DFT results

Calculations on MnFeGaO₄ (Imma) with r2SCAN+U yield a largest atomic moment of 4.05 μB and a lead of parallel spins over the best other order of -249 meV per magnetic atom. With DFT (r2SCAN), we obtain for TaW (Imma) a ratio of the second-greatest to the greatest of the three principal plasma energies of 0.97, a share of sunlight that a flat surface absorbs of 37 %, a transmittance of daylight through a film 10 nm thick of 22 %, a plasmonic quality −ε1/ε2 at 633 nm of 0.06, a reflectance at 633 nm of 56 % and a contrast of the reflectance between polarisations at 633 nm of 0 points. With G0W0 with spin-orbit coupling, we obtain for Sr3Al3N5 (P-1) a computed band gap of 3.74 eV. Calculations on In₃S₄ (R3̄m) with r2SCAN, for the best-conducting or the mean polarisation yield a photon energy at which transitions between bands give an ε2 of 1 for the best-conducting or the mean polarisation of 2.45 eV and an energy of the lowest plasmon for the best-conducting or the mean polarisation of 1.43 eV. Calculations on Zn2SiTe4 (I-4) (temperature: 300) with r2SCAN+rVV10 yield a lattice thermal conductivity along c at 300 K by the Boltzmann equation in r2SCAN of 4.06 W/(m K). With DFT (r2SCAN), we obtain for sulvanite-type Cu3VTe4 (P-43m) a shear modulus of 21 GPa and a Young's modulus of 52 GPa. Calculations on Cu₂SnTeS₂ (Cmc2₁) with hybrid DFT (HSE06) yield a computed band gap of 0.73 eV. Calculations on Ba₅OS₄(100) surface (I4) with r2SCAN+rVV10 yield a surface energy of 0.56 J/m². With r2SCAN, for the best-conducting or the mean polarisation, we obtain for Mn₃Si (Fm3̄m) (remark: above a zero of ε1 at 0.78 eV that is too damped to count) an energy of the lowest plasmon for the best-conducting or the mean polarisation of 21.37 eV. Calculations on BaPd₂S₃ (P2₁/m) with DD-r2SCANH with spin-orbit coupling yield an excess of the least direct gap over the band gap by DD-r2SCANH of 0.20 eV. Calculations on SrSiN₂ (P2₁/c) with hybrid DFT (HSE06) yield a computed least direct gap of 4.20 eV. Measurements on it find a band gap of 4.2 eV (powder, diffuse reflectance). With r2SCAN+rVV10, we obtain for LiSr₄CuO₄(CO₃)₂ (I4̄2m) a volume of 12.2 Å³ per atom. Calculations on ScSeS (C2/m) with r2SCAN+rVV10 yield an energy of formation of -1.66 eV per atom. With HSEsol, we obtain for Ge₂Te₃ (P3̄1m) a net moment of 0.00 μB per atom. Calculations on CsHS₃ (P2₁) with r2SCAN+rVV10 yield an energy of formation of -0.57 eV per atom. With DFT (r2SCAN), we obtain for ordered Sc₁.₅In₀.₅N (P6₃/mmc) a product of λ and the phonons' mean square energy in r2SCAN, with any correction for spin-orbit coupling of 358 meV² and a logarithmic mean energy of the phonons that couple in r2SCAN, with any correction for spin-orbit coupling of 24.1 meV. Calculations on BeFe2O4 (Pnma) with Boltzmann equation in r2SCAN+U yield a share of the lattice thermal conductivity that is tunnelling between modes in r2SCAN+U at 300 K of 5.13 % and a mean width of the phonons, as a share of their frequency, in r2SCAN+U at 300 K of 1.7 %. Calculations on Ag₂CdGeTe₄ (I4̄2m) with hybrid DFT (HSE06) yield a computed band gap of 0.52 eV. With phonons alone in r2SCAN, at 300 K, we obtain for Sc₂ZrN₃ (C2/m) a mean free path of electrons at 300 K in r2SCAN of 12.8 nm. With DFT (r2SCAN), we obtain for baddeleyite-type TaON an energy of formation of -2.18 eV per atom. Calculations on Ba₄ZrO₆ (R3̄c) with DFT (r2SCAN) yield a bulk modulus of 83 GPa. With DFT (r2SCAN), we obtain for Al₂C (P6₃/mmc) a density of 2.78 g/cm³, an energy above competing phases of 101 meV/atom and a cohesive energy of 5.00 eV/atom. Calculations on MgHg3S4 (P-43m) with r2SCAN+rVV10 yield a volume of 24.8 Å³ per atom. With phonons at Γ and the response to a field (r2SCAN+rVV10), we obtain for ZnBeTe₂ (P4̄m2) a static permittivity, as AMSET was given it of 9.3 and a polar phonon's effective energy of 33 meV.